First-principles data

At the r²SCAN+rVV10 level, LuTe4 (space group P4/nmm) shows a planar-surface αs of 41 %, a localized surface plasmon resonance quality factor −ε1/ε2 at 633 nm of 1.47, a R(633 nm) of 64 %, a daylight transmittance at a film thickness of 10 nm of 61 % and a variation of reflectance R with polarisation at 633 nm of 58 points.
According to r²SCAN+D4, Ac2GeI2 (space group R-3m) has a me* of 0.49 m₀.
According to DFT (r2SCAN), CuReN2 (space group P63/mmc) has a bulk modulus K of 273 GPa.
According to a calculation of effective masses (r²SCAN on HSE06's structure, without spin-orbit coupling), aluminium antimonate (space group Cmmm) has an average effective mass of holes of 1.38 m₀, a m*_DOS,e of 0.324 m₀, an effective electron mass mn* in the direction of lowest mass of 0.285 m₀, a heaviest principal electron mass of 0.424 m₀, a CB to CB+1 separation ΔE at the CBM k-point of 3.65 eV and a hole DOS mass of 1.363 m₀.
According to Boltzmann equation in r²SCAN, lanthanum tungsten nitride (space group Pna21) (temperature: 300) has an average lattice thermal conductivity at room temperature from the Boltzmann transport equation with r2SCAN of 5.11 W/mK, a smallest principal value of the lattice thermal conductivity tensor at room temperature from the Boltzmann transport equation with r²SCAN of 4.62 W/mK and an anisotropy factor κ_lat(max)/κ_lat(min) at room temperature from the BTE with the r2SCAN meta-GGA of 1.28.
At the a calculation of effective masses (r²SCAN on HSE06+D3's structure, without spin-orbit coupling) level, zirconium disulphide (space group P-3m1) shows a magnitude of the exchange splitting of the valence band edge of 0.00 eV.
At the DFT (r2SCAN) level, SrRh2Be4P2 (strontium rhodium beryllium phosphide) (space group P4/mmm) shows a magnetic moment per atom of 0.0 μ_B/atom.
At the DFT (r2SCAN) level, Li3InP2 (space group I-42d) shows a cell volume per atom of 18 Å3/atom.
At the DFT (r2SCAN) level, Sr3O(O2)2 (space group Cm) shows a magnetic moment per atom of 0.0 μ_B/atom.
According to HSE06 with spin-orbit coupling, Rb3Pb3BiO6 (rubidium lead bismuth oxide) (space group R3) has a VBM Rashba splitting coefficient calculated with HSE06 of 0.16 eV Å, an overall proportion of CBM spin polarization along one axis from HSE06 of 50 %, a HSE06+SOC band gap indirectness (E_dir − Eg) of 0.00 eV, a HSE06 overall share of valence-band-edge spins along a single axis of 43 % and a HSE06 VBM valley splitting of 0.000 meV.
According to hybrid DFT (HSE06), lutetium oxysulphide (space group P-3m1) has a theoretical minimum direct energy gap of 4.24 eV. Experimentally, it has a band gap of 4.48 eV (powder, diffuse reflectance).
According to DFT (r2SCAN), ε-hafnium(II) hydride (space group I4/mmm) has a transport spin polarization (negative if minority spins dominate) of 0.0 %, an ωp,min over all directions of 4.10 eV, a maximum directional plasma frequency ωp,max of 4.11 eV, a ρλ product of 18.5 10⁻¹⁶ Ω m², a ρ × λ (best axis) of 18.0 10⁻¹⁶ Ω m² and a ρ × λ (worst-case axis) of 18.7 10⁻¹⁶ Ω m².
At the isotropic Eliashberg theory in PBEsol level, the Os-Be compound OsBe2 (space group Fd-3m) shows a Tc (isotropic Migdal–Eliashberg) of 1.8 K. Experiment gives OsBe2 (P63/mmc) a superconducting temperature of 3.07 K.
At the DFT (PBE) level, CaNiBeN (calcium nickel beryllium nitride) (space group P4/nmm) shows a formation energy of -0.5 eV/atom.
According to PBEsol, for the best-conducting or the mean polarisation, PdGe2 (palladium germanide) (space group Pnnm) (wavelength: 633, thickness: 10) has a lowest plasmon energy for the most conductive or the average polarisation of 16.56 eV.
According to DFT (r2SCAN), diniobium pentoxide (space group C2) has a mass per unit volume of 5.55 g/cc, a signed distance to the hull of all other phases (positive above) of 354 meV atom⁻¹ and a cohesive energy Ec of 6.40 eV/atom. Measurements on Nb2O5 (phase not stated) find a density of 4.47 g/cm³ (given as specific gravity) and a cohesive energy of 6.85 eV per atom (atomization enthalpy at 298 K, from measured heats, thermochemical cycle).